DFT results

In experiments on ZrN (Fm-3m), the plasma energy is 7.66 eV (film, 295 K, Drude-Lorentz fit to published optical spectra). cubic zirconium nitride (at 2.5 GPa) was studied in PBE, where its density of states within about 0.2 eV of the Fermi energy equals 0.338 states/eV per atom, its mean Fermi velocity ⟨v$_F$⟩ equals 10.07 10⁵ m/s, its direction-averaged Drude plasma frequency equals 8.752 eV and its ρ$_{0λ}$ averaged over transport directions equals 6.712 10⁻¹⁶ Ω m².
MoCrSi2S2 [P2/m] was studied in LDA (remark: not the ground state), where its density of states within about 0.2 eV of the Fermi energy equals 0.759 states/eV per atom, its spin polarization near the Fermi level equals 24.63 % and its largest local spin magnetic moment μ$_{spin}$ equals 0.644 Bohr magnetons.
Within LDA, hcp Hf [P63/mmc] is found to have a density of states within about 0.2 eV of the Fermi energy of 0.821 states/eV per atom and a mean Fermi velocity ⟨v$_F$⟩ of 3.850 10⁵ m/s.
Within r2SCAN, Al$_3$Te$_2$S [I4/mmm] (at 3 GPa) is found to have a density of states within about 0.2 eV of the Fermi energy of 0.367 states/eV per atom.
Mn$_2$Fe$_3$PdNi$_4$ [P4mm] (+1% uniaxial strain along [110]) was studied in PBE, where its density of states within about 0.2 eV of the Fermi energy equals 0.791 states/eV per atom, its spin polarization near the Fermi level equals -52.58 %, its largest local spin magnetic moment μ$_{spin}$ equals 3.541 Bohr magnetons, its energy difference ΔE with respect to the unstrained lattice equals 0.538 meV atom⁻¹ and its uniaxial stress (+ tensile, − compressive) equals 1.265 GPa.
rock-salt scandium nitride [Fm$\bar{3}$m] (+1.2% uniaxial strain along [110]) was studied in WC, where its density of states within about 0.2 eV of the Fermi energy equals 0.028 states/eV per atom.
Within PBEsol, Ru$_2$B$_3$ [P6$_3$/mmc] is found to have a density of states within about 0.2 eV of the Fermi energy of 0.200 states/eV per atom.
Within vdW-DF-cx, Pb2HfNbO6 [P4mm] is found to have a density of states within about 0.2 eV of the Fermi energy of 0.449 states/eV per atom.